Sb4Se3Te3 (C2/m, no. 12), pressure: 3 GPa | PBE+D3(BJ) | a-axis lattice constant: 19.31 Å | unit-cell parameter b: 4.089 Å | cell parameter along the c axis: 7.005 Å | density ρ: 6.686 g/cm3 | mean NN distance: 2.857 Å | shortest bond length from Te to its first coordination sphere: 2.934 Å
GeSi7 (Cm), +3.6% biaxial strain in the (001) plane | PBEsol | a-axis lattice constant: 13.29 Å | unit-cell parameter b: 4.008 Å | cell parameter along the c axis: 6.574 Å | density ρ: 2.607 g/cm3 | mean NN distance: 2.383 Å | shortest bond length from Ge to its first coordination sphere: 2.421 Å
SnHfSi2O8 (P2, no. 3) | r²SCAN | a-axis lattice constant: 5.248 Å | unit-cell parameter b: 5.337 Å | cell parameter along the c axis: 5.272 Å | density ρ: 6.102 g/cm3 | mean NN distance: 1.821 Å | β angle of the conventional unit cell: 117.5 degrees
silver aluminate (Pna2_1, no. 33) | PBEsol | a-axis lattice constant: 5.351 Å | unit-cell parameter b: 6.894 Å | cell parameter along the c axis: 5.447 Å | density ρ: 5.516 g/cm3 | mean NN distance: 1.898 Å | shortest bond length from Ag to its first coordination sphere: 2.297 Å [experiment: a = 5.431, b = 6.98, c = 5.375 Å (diffraction, on the paper's own axes)]
wurtzite beryllium telluride, +0.75% biaxial strain parallel to (0001) | PBE | a-axis lattice constant: 4.021 Å | cell parameter along the c axis: 6.571 Å | density ρ: 4.932 g/cm3 | mean NN distance: 2.463 Å | shortest bond length from Te to its first coordination sphere: 2.463 Å | longest center-to-vertex distance in the Te coordination polyhedron: 2.463 Å [experiment: unstrained BeTe (zincblende, F-43m): density = 5.09 g/cm³ (calculated (X-ray) density)]
MnMg4O5 (R-3m, no. 166), +0.8% uniaxial strain parallel to [0001] | PBE | a-axis lattice constant: 3.030 Å | cell parameter along the c axis: 37.61 Å | density ρ: 3.868 g/cm3 | mean NN distance: 2.141 Å | shortest bond length from Mg to its first coordination sphere: 2.123 Å | longest center-to-vertex distance in the Mg coordination polyhedron: 2.140 Å
TlSr2AsI2 (P-6m2, no. 187) | PBE | a-axis lattice constant: 4.566 Å | cell parameter along the c axis: 12.97 Å | density ρ: 5.022 g/cm3 | mean NN distance: 3.343 Å | shortest bond length from Sr to its first coordination sphere: 3.147 Å | longest center-to-vertex distance in the Sr coordination polyhedron: 3.568 Å
Ge3Si5C4 (P3m1, no. 156) | PBE | a-axis lattice constant: 3.446 Å | cell parameter along the c axis: 17.45 Å | density ρ: 3.759 g/cm3 | mean NN distance: 2.010 Å | shortest bond length from Si to its first coordination sphere: 1.882 Å | longest center-to-vertex distance in the Si coordination polyhedron: 2.369 Å
Sm2TiAlO6 (P4/mmm), at 3 GPa | PBE | a-axis lattice constant: 3.841 Å | cell parameter along the c axis: 7.628 Å | density ρ: 6.958 g/cm3 | mean NN distance: 2.048 Å | shortest bond length from O to its first coordination sphere: 1.875 Å | longest center-to-vertex distance in the O coordination polyhedron: 1.939 Å
CdZnTe2 (Pmn21) | r²SCAN | a-axis lattice constant: 4.455 Å | unit-cell parameter b: 7.795 Å | cell parameter along the c axis: 7.319 Å | density ρ: 5.659 g/cm3 | mean NN distance: 2.694 Å | shortest bond length from Zn to its first coordination sphere: 2.643 Å
HfPbO2S (P4/mmm, no. 123) | PBE | a-axis lattice constant: 4.128 Å | cell parameter along the c axis: 5.197 Å | density ρ: 8.433 g/cm3 | mean NN distance: 2.342 Å
InScO3 (R-3, no. 148) | r²SCAN | a-axis lattice constant: 5.432 Å | cell parameter along the c axis: 14.44 Å | density ρ: 5.609 g/cm3 | mean NN distance: 2.085 Å